{"compound": "RbLaF4", "space_group": "No. 166", "system": "-0.8% biaxial strain in the (0001) plane", "method": "optB88-vdW", "volume [Å³ per atom]": 19.0, "expt.": "unstrained RbLaF4 (Pnma): volume = 16.84 Å³/atom (295 K, diffraction)"}
{"compound": "Ho4Fe4Si7", "space_group": "No. 139", "method": "DFT-PBE", "volume [Å³ per atom]": 15.7}
{"compound": "VSSe", "space_group": "No. 187", "system": "+1% biaxial strain in the (0001) plane", "method": "PBE+D3(BJ)", "volume [Å³ per atom]": 18.0}
{"compound": "Cu2PBr", "space_group": "No. 156", "method": "PBE+D3(BJ)", "volume [Å³ per atom]": 18.6}
{"compound": "BaSrNBr", "space_group": "No. 160", "system": "+2.4% uniaxial strain along [0001]", "method": "DFT-PBEsol", "volume [Å³ per atom]": 26.5}
{"compound": "Ba2LaRuO6", "space_group": "No. 148", "method": "PW91", "remark": "not the ground state", "volume [Å³ per atom]": 16.0, "expt.": "Ba2LaRuO6 (P-1): volume = 15.59 Å³/atom (diffraction)"}
{"compound": "L12 Pt3Fe", "space_group": "Pm-3m", "method": "DFT (r2SCAN)", "remark": "not the ground state", "volume [Å³ per atom]": 14.7, "expt.": "volume = 14.42 Å³/atom (diffraction)"}
{"compound": "Ti4CN3", "space_group": "No. 221", "system": "at 5 GPa", "method": "GFN1-xTB (tight binding)", "volume [Å³ per atom]": 9.2}
{"compound": "GaB2N2P", "space_group": "No. 156", "system": "at 8 GPa", "method": "MACE-MPA-0 (machine-learned potential)", "volume [Å³ per atom]": 9.3}
{"compound": "RuTe2", "space_group": "Pa-3", "method": "optB88-vdW", "volume [Å³ per atom]": 22.8, "expt.": "volume = 21.75 Å³/atom (diffraction)"}
{"compound": "TiRuO3", "space_group": "No. 161", "method": "DFT (LDA)", "volume [Å³ per atom]": 9.8}
{"compound": "Ti4Ni3P8", "space_group": "No. 115", "system": "-1.6% biaxial strain in the (001) plane", "method": "DFT-PBE", "volume [Å³ per atom]": 13.4}
{"compound": "HfNb3Si3Ge", "space_group": "No. 6", "method": "DFT-PBE", "volume [Å³ per atom]": 16.3}
{"compound": "BiTaTe4", "space_group": "No. 187", "method": "PBE+D3(BJ)", "volume [Å³ per atom]": 28.4}
{"compound": "lithium zinc antimonide", "space_group": "No. 129", "system": "+1.5% biaxial strain in the (100) plane", "method": "rev-vdW-DF2", "volume [Å³ per atom]": 21.8}
{"compound": "LuTiSeO6", "space_group": "No. 149", "method": "SevenNet-l3i5 (machine-learned potential)", "volume [Å³ per atom]": 11.9}